DFT results

## In2GaSb3 in I-4m2
PET-OMAD-S (machine-learned potential) results
V/N: 33 Å³/atom

## orthorhombic HgCd2STe2 in Imm2, #44, +0.8% [001] uniaxial strain
r2SCAN meta-GGA results
total energy per atom referenced to zero strain: 0.113 meV/atom
tension-positive uniaxial stress: 0.209 GPa

## rhombohedral Zn4CdS5 in R3m, #160, +2.25% [0001] uniaxial strain
PET-MAD-S 1.6 (machine-learned potential) results
total energy per atom referenced to zero strain: 3.746 meV/atom
tension-positive uniaxial stress: 2.557 GPa

## trigonal CuCrSeTe in P3m1, #156
DFT (PBE) results
average DOS within approximately ±0.2 eV of the Fermi level: 0.231 states/eV per atom
mean magnitude of the group velocity on the Fermi surface: 3.279 10⁵ m/s
DOS spin polarization near EF: 67.14 %
largest on-site spin moment: 2.837 μB

## Sn3SiC4 in P-43m
DFT (PBE) results
direction-averaged hole mass mh (harmonic mean): 0.488 mₑ

## GaAl3Sb2As2 in Pm, -1% uniaxial strain along [010]
r2SCAN meta-GGA results
remark: without LO-TO splitting
maximum zone-center phonon frequency (no LO-TO splitting): 353 cm-1

## trigonal Sn4Si4C5Ge3 in P3m1, #156, under 6 GPa pressure
r2SCAN+rVV10 results
average DOS within approximately ±0.4 eV of the Fermi level: 0.144 states/eV per atom

## monoclinic Pb3Cd5Te8 in Cm, #8
DFT (PBE) results
direction-averaged hole mass mh (harmonic mean): 0.793 mₑ

## tetragonal Ti2CaBaO6 in I-42m, #121, (100) biaxial strain, ε∥ = +3.6%, ε⊥ = 0
HSE03 results
theoretical direct gap Eg,dir: 3.072 eV

## β-Mg3As2
DFT (PBEsol) results
V/N: 21 Å³/atom
experiment: Mg3As2 (Pn-3m): volume = 22.70 Å³/atom (diffraction)

## TiSi in Cmmm
LAK results
V/N: 15 Å³/atom

## monoclinic Ni4GeSi3 in Pm, #6
PET-OMat-S (machine-learned potential) results
V/N: 12 Å³/atom

## hexagonal Co2Ge in P6_3/mmc, #194
revPBE results
remark: doubtful: it includes the strain energy of another functional's geometry
ΔHf: 0.0 eV/atom

## tetragonal AlGaZnSe4 in I-4, #82
DFT (PBEsol) results
lowest optical-branch frequency at the BZ center (negative for an imaginary mode): 78.51 cm-1
direction-averaged optical dielectric constant: 7.249
zero-frequency electronic refractive index (directional average): 2.692
birefringence n∥ − n⊥ relative to the optic axis: 0.026

## tetragonal Co2FeMn in P4mm, #99, +1% [100] uniaxial strain
PET-OMat-S (machine-learned potential) results
total energy per atom referenced to zero strain: -2.080 meV/atom
tension-positive uniaxial stress: -0.920 GPa

## hexagonal AlGaIn2O6 in P-6m2, #187, -0.75% (0001) biaxial strain
GW (G0W0 from PBE) results
theoretical energy band gap: 3.6 eV

## monoclinic Zn2GeSiN4 in P2_1, #4, [001], [010] shear strain component = +4.5%
DFT (PBEsol) results
theoretical direct gap Eg,dir: 2.606 eV

## orthorhombic FeMgF4 in Cmmm, #65, -0.75% [001] uniaxial strain
DFT (PBE) results
largest on-site spin moment: 3.701 μB

## rhombohedral AlInO3 in R3c, #161, +4.5% (11-20) biaxial strain
GW (G0W0 from PBE) results
theoretical direct gap Eg,dir: 3.724 eV

## tetragonal HMnO2 in I4/m, #87
DFT (PBEsol) results
total magnetic moment per atom: 1.0 μB/atom

## orthorhombic W5VCs2O18 in Cmmm, #65
PBE+U results
ΔHf: -2.3 eV/atom

## orthorhombic HfNiTlF7 in Cmcm, #63
PBE+U results
V/N: 15 Å³/atom

## buetschliite-type MnK2Se2O6
PBE+U results
total magnetic moment per atom: 0.0 μB/atom

## TlInSeTe in Ima2
HSE06@PBE results
theoretical energy band gap: 0.7 eV